Simulation summary

TaSe$_2$, 2D slab by GGA-PBE => work function 5.35 eV
SnPbSi$_2$Ge$_4$ [P3m1], 2 + 2 superlattice by HSE (remark: doubtful: the step to a band edge, which was taken from another method's bands, may not hold here) => calculated band gap 0.00 eV
CuPt-type Ga$_2$AsSb by PET-OMAD-S (machine-learned potential) => volume 25.6 Å³ per atom
wurtzite AlSb [P6$_3$mc] by PBE+D3(BJ) => formation energy -0.07 eV per atom; vs lab value: AlSb (F-43m): formation enthalpy = -12.034 kcal/mol (298 K)
Ag4CoCuSn2 [Pm], 1 + 1 superlattice by GGA-PBEsol => volume 16.6 Å³ per atom
InS, 2D slab, two layers, turned 180°, S over a hollow by rVV10 => electron affinity 5.18 eV
Ni$_4$SiGe$_3$ [Pm] by vdW-DF-cx => density of states within about 0.4 eV of the Fermi level 0.314 states/eV per atom
HfSnCl$_8$ [P2], 1 + 1 superlattice by r²SCAN => calculated band gap 2.93 eV
CoIr [P-6m2], 3 + 3 superlattice by GGA-PBE => density of states within about 0.4 eV of the Fermi level 1.114 states/eV per atom, spin polarisation near the Fermi level -12.33 %, largest spin moment on one atom 1.767 μB
CdI$_2$, 2D slab by r²SCAN (remark: doubtful: it includes the strain energy of another functional's geometry) => formation energy -0.86 eV per atom
SnSi$_2$ [Imma] by GGA-PBE => density of states within about 0.4 eV of the Fermi level 0.137 states/eV per atom
LaLuY2O6 [P3m1], 2 + 2 superlattice by MACE-MPA-0 (machine-learned potential) => formation energy -3.63 eV per atom
WSeS [P-3m1], 4 + 4 superlattice by PBE+D3(BJ) => density 8.777 g/cm³, mean distance to the nearest neighbour 2.473 Å, lattice constant a 3.214 Å, lattice constant c 24.94 Å, mean distance from S to its 3 nearest neighbours 2.420 Å, mean distance from Se to its 3 nearest neighbours 2.525 Å
ScSbSeTe$_2$, 2D slab, two layers, turned 180°, Te over Se by PBE+D3(BJ) (remark: doubtful) => electron affinity 5.60 eV
YOCl [P4/nmm] by DFT-LDA => calculated band gap 4.70 eV
InGaPAs [Pmm2], 1 + 1 superlattice by r²SCAN => mean distance from Ga to its 4 nearest neighbours 2.437 Å
BiSbTe$_3$, 2D slab, two layers, parallel, Te over Sb by r2SCAN+D4 (remark: doubtful) => electron affinity 4.12 eV
ZnHfO3 [R-3c] by MACE-MPA-0 (machine-learned potential) => elastic constant C44 92.18 GPa, highest zone-centre vibration of the computed cell 723.2 cm⁻¹, Poisson's ratio (Hill average) 0.299, longitudinal speed of sound in a polycrystal 6.134 km/s, transverse speed of sound in a polycrystal 3.287 km/s, elastic Debye temperature 476.5 K
SrSe$_2$ [I4/mmm] by r²SCAN => density 4.412 g/cm³, mean distance to the nearest neighbour 2.685 Å, lattice constant a 4.189 Å, lattice constant c 10.54 Å, mean distance from Se to its nearest neighbour 2.427 Å
Mg$_3$O$_2$Se [P-3m1] by GGA-PBE (remark: doubtful: it includes the strain energy of another functional's geometry) => formation energy -1.91 eV per atom
fluorite-type SrCl$_2$ by r²SCAN => volume 28.6 Å³ per atom; vs lab value: volume = 28.23 Å³/atom (diffraction)
TiMoSSe$_2$Te [Pm], 1 + 1 superlattice by r2SCAN+D3(BJ) => mean distance from Mo to its 6 nearest neighbours 2.537 Å, mean distance from Ti to its 6 nearest neighbours 2.590 Å
In2SeS, sheet, two layers, turned 180°, Se over In by DFT-LDA (remark: doubtful) => electron affinity 5.17 eV
AsSbSe$_2$Te, 2D slab by r2SCAN+D3(BJ) (remark: doubtful) => ionization energy 5.64 eV
Nb2SSeTe2 [P3m1] by rev-vdW-DF2 (remark: doubtful) => density of states within about 0.4 eV of the Fermi level 0.772 states/eV per atom
MnCo$_2$Ni [P3m1] by GGA-PBEsol => magnetic moment 0.61 μB per atom
Al$_2$SeS, 2D slab, two layers, parallel, Se over Al by DFT-LDA (remark: doubtful) => electron affinity 4.10 eV
CuAu-ordered InGaSb$_2$ [P-4m2], 1 + 1 superlattice by GGA-PBE => volume 33.2 Å³ per atom
LaYO$_3$ [P-3m1], 2 + 2 superlattice by HSE06@PBE => calculated band gap 5.76 eV
NbOS, 2D slab by GGA-PBE (remark: doubtful) => work function 6.00 eV
TiNbCN [P3m1] by DFT-LDA => formation energy -1.25 eV per atom
orthorhombic perovskite KNbO$_3$ by HSE06@PBE => calculated band gap 4.02 eV